Simulation summary

Experiment gives Pt (Fm-3m) a volume of 15.08 Å³/atom (diffraction).
Task: estimate the r2SCAN result for Pt (Fm-3m).
Answer: atomic volume 15.3 Å^3/atom

In experiments on CdTe (F-43m) at ambient pressure, the volume is 34.01 Å³/atom (diffraction).
Task: estimate the LDA result for wurtzite CdTe (under an applied pressure of 6 GPa).
Answer: atomic volume 29.4 Å^3/atom

In the lab, La (Fm-3m) shows a volume of 37.03 Å³/atom (diffraction).
Q: What does PBEsol give for fcc La (Fm-3m)?
A: The atomic volume is 33.9 Å^3/atom.

When Mg2CaAs2 (P-3m1) at ambient pressure is measured, the volume is 23.26 Å³/atom (diffraction).
Task: estimate the PBEsol result for Mg2CaAs2 (No. 164) (under an applied pressure of 2 GPa).
Answer: atomic volume 22.2 Å^3/atom

In the lab, unstrained Cu (Fm-3m) shows a volume of 11.83 Å³/atom (diffraction).
Q: What does MACE-MPA-0 (machine-learned potential) give for Cu (-1.6% isotropic strain within the (001) plane)?
A: The atomic volume is 11.9 Å^3/atom.

When unstrained CuAu (P4/mmm) is measured, the volume is 14.39 Å³/atom (diffraction).
Q: What does PBEsol give for CuAu I (+0.5% isotropic strain within the (001) plane)?
A: The atomic volume is 14.2 Å^3/atom.

Q: What does PET-OMat-S+D3(BJ) (machine-learned potential) give for half-Heusler ScNiSb (F-43m) (+2.4% uniaxial strain along [001])?
A: The atomic volume is 18.5 Å^3/atom.

Task: estimate the PET-OMat-S (machine-learned potential) result for GaBAs2 (No. 160) (+2.4% isotropic strain within the (0001) plane).
Answer: atomic volume 19.4 Å^3/atom